Task: estimate the MACE-MPA-0 (machine-learned potential) result for LaMnSi (P4/nmm).
Answer: cell volume per atom 21.0 Å³ per atom

Task: estimate the r2SCAN result for MoWSi2C4 (P3m1).
Answer: cell volume per atom 11.5 Å³ per atom

Task: estimate the EAM (force field) result for TaWMo2 intermetallic (Imm2).
Answer: cell volume per atom 16.3 Å³ per atom

Task: estimate the PBEsol result for NbTiGe2Si2 (C2).
Answer: cell volume per atom 14.9 Å³ per atom

Q: What does PBEsol give for Ga4Au4Pd3NiPt4 (I4mm)?
A: The cell volume per atom is 14.8 Å³ per atom.

Task: estimate the PBEsol result for Fe5Si (iron silicide) (Cmmm).
Answer: cell volume per atom 10.6 Å³ per atom

Q: What does PBEsol give for K2CaSn2S4 (potassium calcium tin sulfide) (C2/m)?
A: The cell volume per atom is 30.0 Å³ per atom.

Task: estimate the r2SCAN result for VSc2AsO8 (I-4m2).
Answer: cell volume per atom 11.7 Å³ per atom

Q: What does r2SCAN+rVV10 give for CrMoPt6 intermetallic (P-6m2)?
A: The cell volume per atom is 14.9 Å³ per atom.

Task: estimate the EAM (force field) result for FePt4Ni3 intermetallic (I4/mmm).
Answer: cell volume per atom 12.7 Å³ per atom

Task: estimate the PBEsol result for NbK2Br2I4 (C2/m).
Answer: cell volume per atom 35.5 Å³ per atom

Task: estimate the SevenNet-l3i5 (machine-learned potential) result for Nb4Ba2LiNaO12 (I4/mmm).
Answer: cell volume per atom 13.6 Å³ per atom

Task: estimate the PBEsol result for AgAl intermetallic (P6_3/m).
Answer: cell volume per atom 17.6 Å³ per atom
Experimentally, AgAl (R-3m) has a volume of 17.18 Å³/atom (diffraction).

Task: estimate the PBEsol result for Ru2TaZrBa4O12 (R-3m).
Answer: cell volume per atom 14.0 Å³ per atom

Q: What does PBEsol give for LaUAs2 (lanthanum uranium arsenide) (P4/mmm)?
A: The cell volume per atom is 25.6 Å³ per atom.

Task: estimate the PBEsol result for W8Sn (I4/mmm).
Answer: cell volume per atom 16.1 Å³ per atom